Calculated properties

crystal; symmetry; system; method; mean atomic volume [Å³ per atom]; experiment
Sr2HfSnO6; I4/m; -1% uniaxial strain along [110]; GGA-PBE; 13.7; -
zinc-blende GaAs; -; -; r²SCAN; 22.9; volume = 22.59 Å³/atom (diffraction)
PbSnTe2; Pmma; -0.5% biaxial strain in the (001) plane; r²SCAN; 34.1; -
SnSb₇; #160; -; SCAN; 29.4; -
Al₂GaN₃; #156; ε_[0001] = +3%, uniaxial; SevenNet-0 (machine-learned potential); 11.2; -
Co₂PtSi₆; #71; -; GGA-PBE; 13.9; -
SnInCuO₄; #26; under 10 GPa pressure; r²SCAN; 11.2; -
TiO2; Fd-3m; -; SevenNet-l3i5 (machine-learned potential); 24.8; TiO2 (P42/mnm): volume = 10.39 Å³/atom (diffraction)
ScF3; R-3c; -; PET-MAD-S 1.6+D3(BJ) (machine-learned potential); 15.1; ScF3 (Pm-3m): volume = 16.15 Å³/atom (300 K, diffraction)
HfTiCN; #123; -1% isotropic strain within the (001) plane; PET-MAD-S 1.6 (machine-learned potential); 10.8; -
wurtzite AlAs; #186; -; GGA-PBEsol; 23.0; AlAs (F-43m): volume = 22.67 Å³/atom (diffraction)
NbTi₅O₁₀; #38; -; GGA-PBEsol; 11.5; -
SiGe; P-3m1; -; PET-OMAD-S (machine-learned potential); 21.2; -
ZrSiC₂; #156; -1% isotropic strain within the (0001) plane; LDA; 12.6; -
CdZn3O4; P3m1; -; AM05; 12.7; -
MgSnO3; I4/mcm; -; GGA-PBE; 12.2; -
VN; Fm-3m; -; GGA-PBEsol; 8.4; volume = 8.79 Å³/atom (diffraction)
Al₂GaB₂As₅; #44; ε_[100] = -3%, uniaxial; r²SCAN; 18.6; -
MoTiNa₂O₆; #123; -; WC; 11.5; -
NbScS₃; #148; -; PET-OMAD-S (machine-learned potential); 19.2; -
InAlN2; R3m; -; PET-OMAD-S (machine-learned potential); 12.9; -
LuSi₂; #191; -; GGA-PBE; 18.3; volume = 16.44 Å³/atom (diffraction)
GaInO₃; #194; -; GGA-PBE; 12.0; volume = 11.42 Å³/atom (diffraction)
GeSn₂N₄; #11; under 5 GPa pressure; MACE-MPA-0 (machine-learned potential); 15.0; -
kappa-NiMo₄Hf₉; -; -; GGA-PBE; 19.6; -
Cd2SnO4; Fd-3m; -; GGA-PBEsol; 13.8; Cd2SnO4 (Pbam): volume = 12.51 Å³/atom (diffraction)
PbZnS2; P-6m2; -; rev-vdW-DF2; 28.3; -
Ti₅Zr; #187; under 20 GPa pressure; GGA-PBEsol; 15.4; -
ordered W₀.₅Mo₀.₅Ni₃; #187; -; EAM (force field); 11.8; -
GaAl2SbAs2; I-4m2; at 4 GPa; GGA-PBE; 24.3; -
AsBN₂; #160; -; rev-vdW-DF2; 12.3; -
Zn3Bi2S2Cl8; C2/m; -; PBE+D3; 24.4; -